Computed values

1. Zr2S2SeTe, two-dimensional structure: r2SCAN+SOC ionization potential 5.2 eV
2. monoclinic silica (space group C2), (001) in-plane biaxial strain of +2%, no out-of-plane cell relaxation: Tersoff (force field) E(ε) − E(0) 7.678 meV per atom, mean in-plane normal stress in the tension-positive convention 3.196 GPa
3. cubic RuMo (space group Pm-3m): r²SCAN density of states within about 0.2 eV of the Fermi energy 1.189 states/eV per atom, average electron speed at the Fermi level 4.755 10⁵ m/s, spin polarisation near the Fermi level 27.82 %, maximum site-projected spin moment 0.661 μB
4. orthorhombic ZrNiGe2 (space group Pmn2_1), ε_biax = -2% in the (010) plane: GGA-PBEsol atomic volume 16 Å^3/atom
5. rhombohedral Ga2AsBi (space group R3m), cell parameters taken from Ga2AsSb: GGA-PBE density of states within about 0.2 eV of the Fermi energy 0.110 states/eV per atom
6. CuPt-ordered InGaP2 (space group R3m), ε_biax = -2.4% in the (10-10) plane: GFN1-xTB (tight binding) lowest zone-center optical phonon frequency (negative if imaginary) 45.89 1/cm
7. hexagonal CuIn2SnO6 (space group P-6m2): GGA-PBE density of states within about 0.2 eV of the Fermi energy 0.184 states/eV per atom, spin polarisation near the Fermi level 45.10 %, maximum site-projected spin moment 0.596 μB
8. hexagonal AlBN2 (space group P-6m2): rev-vdW-DF2 ΔE_f -0.5 eV per atom
9. tetragonal BAlSb2 (space group P-4m2): PBEsol0 computed E_gap 1.2 eV
10. tetragonal PbMoO2S (space group P4/mmm): MACE-MPA-0 (machine-learned potential) second-order elastic constant C44 27.40 GPa, ν (Hill average) 0.288, polycrystalline P-wave velocity 4.980 km/s, S-wave velocity of the polycrystalline material 2.718 km/s, elastic-constant Debye temperature T_D 348.4 K
11. cubic cadmium thiogallate (space group Fd-3m): GGA-PBEsol atomic volume 20 Å^3/atom [measured: CdGa2S4 (I-4): volume = 22.37 Å³/atom (diffraction)]
12. orthorhombic ZrNb3 (space group Cmmm): GGA-PBEsol atomic volume 18 Å^3/atom